{"formula": "hexagonal hafnium(IV) selenide", "sg": "P6_3mc, No. 186", "case": "on the lattice of HfS2", "measured": "unstrained HfSe2 (P-3m1): band gap 1.1 eV", "xc": "DFT-LDA", "theoretical VBM–CBM gap [eV]": 0.00}
{"formula": "trigonal W3NbS7Se", "sg": "P3m1, No. 156", "xc": "rev-vdW-DF2", "unit-cell parameter a [Å]": 3.223, "cell parameter along the c axis [Å]": 24.78, "ρ_calc [g/cm^3]": 7.060, "mean nearest-neighbour distance [Å]": 2.442}
{"formula": "monoclinic ordered ZnGa0.5Al1.5O4", "sg": "Cm, No. 8", "case": "+2.4% biaxial strain in the (100) plane", "xc": "DFT-LDA", "theoretical lowest direct bandgap [eV]": 2.401}
{"formula": "trigonal AlGaInP3", "sg": "P3m1, No. 156", "xc": "WC", "theoretical VBM–CBM gap [eV]": 1.03}